When Ta3TiC4 [I4/mmm] is calculated with DFT (PBEsol), the e-ph resistivity at 300 K (I ∥ ab) is 13.80 micro-ohm cm, the phonon resistivity ρph parallel to c at T = 300 K is 16.59 micro-ohm cm, the dimensionless electron–phonon coupling λel-ph is 0.579 and the mean free path of electrons at 300 K is 5.808 nm.
When face-centered tetragonal indium is calculated with DFT (PBEsol), the DOS within ~0.2 eV of EF is 0.442 states/eV per atom, the mean Fermi speed is 15.17 10⁵ m/s, the ħω_p (directional average) is 10.76 eV, the Drude ħω_p (ab-plane component) is 10.94 eV, the c-axis Drude plasma frequency is 10.39 eV and the ρ × λ (directional average) is 6.924 10⁻¹⁶ Ω m². Experiment gives it a plasma energy of 10.9 eV (unrestricted Drude plus two-Lorentz fit).
When HfNbN [P4/nmm] is calculated with WC, the DOS within ~0.2 eV of EF is 0.471 states/eV per atom.
We ran optB88-vdW on KBiS2 [R-3m] and found that its computed E_gap is 1.43 eV. As measured, KBiS2 (R-3m) has a band gap of 1.55 eV (powder, diffuse reflectance).